DFT results

With PET-OMat-S (machine-learned potential), we obtain for CrTiC2 in R-3m, no. 166 (+0.5% biaxial strain in the (0001) plane) a volume of 9.4 Å³ per atom. Calculations on MoW3GeSi7 in Pm, no. 6 with r2SCAN yield a volume of 13.6 Å³ per atom. Calculations on WMoS3Se in P3m1 with PBE+D3(BJ) yield a volume of 17.9 Å³ per atom. Calculations on 4H-ZnS in P63mc (started as P63mc (form 1)) with PBEsol yield a volume of 19.2 Å³ per atom. Experiment gives it a volume of 19.81 Å³/atom (4-layer polytype, diffraction). Calculations on body-centered cubic Ag with LAK yield a volume of 19.5 Å³ per atom. As measured, Ag (Fm-3m) has a volume of 16.87 Å³/atom (diffraction). With PBEsol, we obtain for NiPt2Fe2 in I4mm, no. 107 a volume of 12.7 Å³ per atom. With LDA, we obtain for VInP2Br2 in P-6m2, no. 187 (+1% biaxial strain in the (0001) plane) a volume of 22.2 Å³ per atom. With PET-MAD-S 1.6 (machine-learned potential), we obtain for bcc Sn a volume of 26.6 Å³ per atom. Experiment gives Sn (I41/amd) a volume of 27.05 Å³/atom (diffraction). With PBEsol, we obtain for MnFePd6 in Fm-3m a volume of 14.1 Å³ per atom. With PBEsol, we obtain for cubic perovskite CdCsF3 (+1% biaxial strain in the (001) plane) a volume of 18.1 Å³ per atom. Calculations on TiC in P3m1, no. 156 with PBE yield a volume of 11.4 Å³ per atom. As measured, TiC (Fm-3m) has a volume of 10.13 Å³/atom (diffraction). With PBEsol, we obtain for Zn4Se3Te in P3m1, no. 156 a volume of 23.8 Å³ per atom. Calculations on NbGe in F-43m, no. 216 with rev-vdW-DF2 yield a volume of 25.2 Å³ per atom. Calculations on GaAlN2 in P3m1 with revPBE yield a volume of 11.4 Å³ per atom. With SCAN, we obtain for Al2Ta in P6/mmm, no. 191 a volume of 15.8 Å³ per atom. Calculations on MnAs in P63/mmc, no. 194 (started as wurtzite) with LDA (remark: not the ground state) yield a volume of 17.3 Å³ per atom. Experimentally, MnAs (Pnma) has a volume of 16.73 Å³/atom (diffraction). Calculations on SnCdRh2 in Fm-3m, no. 225 (at 2.5 GPa) with PET-MAD-S 1.6 (machine-learned potential) yield a volume of 16.2 Å³ per atom. Calculations on HfSiO4 in I41md, no. 109 (at 10 GPa) with PET-OMAD-S+D3(BJ) (machine-learned potential) yield a volume of 9.6 Å³ per atom. In the lab, HfSiO4 (I41/amd) at ambient pressure shows a volume of 10.73 Å³/atom (diffraction). With LDA, we obtain for PdNi3Mn4 in Im-3m, no. 229 (+2% biaxial strain in the (111) plane) a volume of 12.0 Å³ per atom. Calculations on NaLiZnS2 in I-4m2 with PBEsol yield a volume of 18.3 Å³ per atom. Calculations on CoPtSi2 in Pmc21, no. 26 with PET-OMat-S (machine-learned potential) yield a volume of 13.5 Å³ per atom. Calculations on Pt2NCl in P-4m2, no. 115 (-0.8% biaxial strain in the (001) plane) with PBEsol yield a volume of 14.9 Å³ per atom. With PET-MAD-S 1.6+D3(BJ) (machine-learned potential), we obtain for GaInN2 in Pmc21, no. 26 (-1.5% uniaxial strain along [001]) a volume of 13.1 Å³ per atom. Calculations on K2AgGaCl6 in Fm-3m (-1.5% biaxial strain in the (111) plane) with PET-OMAD-S (machine-learned potential) yield a volume of 24.6 Å³ per atom.